Calculated properties

| Formula | Symmetry | Case | Functional | Remark | Result | expt. |
|---|---|---|---|---|---|---|
| Ga2SeS | - | sheet, in-plane strain: +1%, biaxial | PBE+D3(BJ) | doubtful | IP 6.14 eV | - |
| Ta2VO6 | P42/mnm | spins alternating (001) planes | r2SCAN0 | - | maximum site-projected spin moment 2.495 Bohr magnetons | - |
| In2PAs | P-4m2 | - | r2SCAN+D3(BJ) | - | mean atomic volume 26.7 A^3/atom | - |
| Sn2GeSeTe2 | P-3m1 | (0001) in-plane biaxial strain of -1.6% | PBEsol | - | unit cell dimension a 4.186 angstrom; unit-cell parameter c 10.76 angstrom; density ρ 6.553 g/cm³; mean NN distance 2.959 angstrom; shortest Ge nearest-neighbour distance 2.949 angstrom; longest Ge–X distance (X = first-shell neighbor) 2.949 angstrom | - |
| BaCsI3 | Pm-3m | - | PBEsol | - | computed energy band gap 3.51 eV | - |
| TaMoSe4 | P-6m2 | +1.6% uniaxial strain along [11-20] | LDA | - | DOS near E_F (about ±0.2 eV) 0.439 states/eV per atom | - |
| AlGaN2 | P3m1 | -1.5% [11-20] uniaxial strain | PBEsol | - | computed energy band gap 2.93 eV | - |
| Sc2YN3 | P-3m1 | +2% strain along [0001], no Poisson relaxation | PBEsol0 | - | computed direct band gap 2.445 eV | - |
| germanium(II) fluoride (GeF2) | P212121 | +4.5% strain along [001], no Poisson relaxation | PBE | - | m_e* 1.15 m0 | - |
| In2Ga2N3Sb | P1 | - | PBE | - | enthalpy of formation 0.11 eV per atom | - |
| TaFeSrO5 | C2/c | - | r2SCAN | - | maximum site-projected spin moment 4.010 Bohr magnetons | - |
| SnMg2GeO6 | R3 | +2% strain along [11-20], no Poisson relaxation | PBE | - | strain-induced change in total energy 3.862 meV atom⁻¹; σ (uniaxial, tension positive) 5.859 GPa | - |
| Ba2ZnBi2 | Ibam | - | PBE | - | unit cell dimension a 7.388 angstrom; cell parameter along the b axis 14.53 angstrom; unit-cell parameter c 7.196 angstrom; density ρ 6.517 g/cm³; mean NN distance 3.103 angstrom | a = 7.28, b = 14.325, c = 7.089 Å (200 K, diffraction, on the paper's own axes) |
| GeSi3 | Pm | - | PBEsol | - | mean atomic volume 20.6 A^3/atom | - |
| orthorhombic perovskite scandium orthoaluminate | - | +3% [001] uniaxial strain | rigid-ion Morse (force field) | - | strain-induced change in total energy 8.709 meV atom⁻¹; σ (uniaxial, tension positive) 9.677 GPa | - |
| GeSi2N4 | P21/m | +2% biaxial strain in the (001) plane, other dimensions held | PBEsol | - | m_e* 0.41 m0 | - |